First-principles data

PBE predicts that Co2MoVP4 [P-6m2] (+3% uniaxial strain along [0001]) has a calculated VBM–CBM gap of 0.00 eV.

mBJ predicts that Li4Hf2SiGeO10 [No. 115] has a calculated VBM–CBM gap of 6.61 eV.

B3PW91 predicts that HfSSe [No. 164] has a calculated VBM–CBM gap of 1.31 eV.

r2SCAN predicts that Zr3Si3N8 [No. 5] (pressure: 12 GPa) has a calculated VBM–CBM gap of 1.86 eV.

WC gives Ru7Si4 [No. 187] (in the Ni7Si4 lattice) a calculated VBM–CBM gap of 0.00 eV.

revPBE predicts that ScVMo2 [No. 10] (ε_biax = +3% in the (010) plane, all other strains zero) has a calculated VBM–CBM gap of 0.00 eV.

HSE06 gives ordered SnS0.25Se0.75 [No. 6] a calculated VBM–CBM gap of 1.11 eV. As measured, SnS0.25Se0.75 (alloy, Pnma) has a band gap of 0.94 eV (300 K).

LDA predicts that HfSn3S2Se6 [No. 156] (-0.8% equibiaxial strain in (0001)) has a calculated VBM–CBM gap of 0.35 eV.

PBE predicts that Pb2RuHfO6 [No. 87] has a calculated VBM–CBM gap of 0.00 eV.

HSE06@PBE predicts that HT-clinoenstatite MgSiO3 has a calculated VBM–CBM gap of 6.68 eV. When MgSiO3 (enstatite, Pbca) is measured, the band gap is 8.8 eV (300 K, normal-incidence specular reflectance).

non-SCC DFTB+LJ (tight binding) predicts that hexagonal BN (+0.5% equibiaxial strain in (0001)) has a calculated VBM–CBM gap of 3.39 eV. Measurements on unstrained BN (hexagonal, P63/mmc) find a band gap of 6.4 eV (approximate).

PBE gives ordered Si0.75Ge0.25O2 [No. 148] a calculated VBM–CBM gap of 2.87 eV.